* Ba2MnTeO6 (space group Fm-3m, #225), -0.75% equibiaxial strain in (001): MACE-MPA-0 (machine-learned potential) (remark: not the ground state) average volume per atom 14.4 Å³/atom [experimental value: unstrained Ba2MnTeO6 (Fm-3m): volume 13.91 Å³/atom (diffraction)]
* ordered AlTeBr0.5I0.5 (space group Cm, #8): HSE06+D3 average volume per atom 36.6 Å³/atom
* Ba4NiPt (space group P2/m, #10): SevenNet-0 (machine-learned potential) average volume per atom 48.0 Å³/atom
* HfZr2Cu (space group P4/mmm, #123): HISS average volume per atom 20.4 Å³/atom
* ScAuO2 (space group R-3m, #166), +3% equibiaxial strain in (0001): r2SCAN average volume per atom 14.5 Å³/atom
* RbKMgH4 (space group I4mm, #107), under 20 GPa pressure: r2SCAN average volume per atom 11.1 Å³/atom
* Sc6AlN7 (space group Immm, #71), -1.6% equibiaxial strain in (001): PBEsol average volume per atom 10.5 Å³/atom
* NbRhPtZn (space group F222): SOGGA average volume per atom 14.5 Å³/atom
* ordered In0.5Ga0.5AsO4 (space group Immm, #71): HSE06 average volume per atom 10.3 Å³/atom
* SrCaAl4Pt2Pb2 (space group Amm2): SevenNet-0 (machine-learned potential) (remark: doubtful: it relaxed to a cell whose proportions differ from the given one's by over 8%) average volume per atom 23.3 Å³/atom
* Hg2Ge2N3As (space group C2, #5): r2SCAN+rVV10 average volume per atom 16.0 Å³/atom
* GaGeS (space group R-3m): rev-vdW-DF2 average volume per atom 22.6 Å³/atom
* BaTe (space group Pm-3m), at 3 GPa: r2SCANh average volume per atom 35.3 Å³/atom [experimental value: BaTe (Fm-3m) at ambient pressure: volume 42.62 Å³/atom (diffraction)]
* Ca2Pd2Si (space group Immm, #71): r2SCAN average volume per atom 20.7 Å³/atom
* ordered CdS0.25Se0.25Te0.5 (space group R3m, #160): r2SCAN average volume per atom 31.0 Å³/atom
* V2Al3 (space group C2/m, #12), uniaxially strained by +2% along [001]: PBEsol average volume per atom 14.4 Å³/atom
* L12 PdCu3: LDA average volume per atom 11.8 Å³/atom [experimental value: volume 12.56 Å³/atom (diffraction)]
* Mg4Se3Te (space group Cm), +0.5% uniaxial strain along [010]: PBEsol average volume per atom 27.9 Å³/atom
* Nowotny–Juza LiZnP, under 9 GPa pressure: rSCAN average volume per atom 14.0 Å³/atom [experimental value: LiZnP (F-43m) at ambient pressure: volume 16.08 Å³/atom (diffraction)]
* Ta3Cu2 (space group I4/mmm, #139), under 4 GPa pressure: r2SCAN average volume per atom 15.3 Å³/atom
* ordered AgCl0.75Br0.25 (space group Pm-3m, #221): r2SCAN-L average volume per atom 22.3 Å³/atom
* B2Al2N3As (space group Pmm2, #25): r2SCAN average volume per atom 10.0 Å³/atom
* Fr2BaSrF6 (space group Fm-3m), -2% biaxial strain in the (111) plane: r2SCAN+D3(BJ) (remark: doubtful: the cell may not be fully relaxed) average volume per atom 23.3 Å³/atom
* WGe2 (space group P6222, #180): r2SCAN average volume per atom 15.1 Å³/atom
* In2Al3As4Sb (space group Cm): SOGGA average volume per atom 25.8 Å³/atom
* LiTe (space group P-1, #2): LDA average volume per atom 25.8 Å³/atom
* PtCuAl2 (space group Fm-3m): HSE06 average volume per atom 13.8 Å³/atom
* Mg5PdAl (space group P4/mmm, #123): PBEsol average volume per atom 20.2 Å³/atom
* Si2CGe (space group Pmn21), -1.2% uniaxial strain along [010]: HSE06 average volume per atom 14.8 Å³/atom
* Ba2Zn4Bi3P (space group C222, #21), +1.5% equibiaxial strain in (001): PBEsol average volume per atom 25.9 Å³/atom
* ScZrRu2 (space group P4/mmm, #123): MACE-MPA-0 (machine-learned potential) average volume per atom 17.2 Å³/atom
* Sr2IrRhN2 (space group Pmmm, #47): PBEsol average volume per atom 18.1 Å³/atom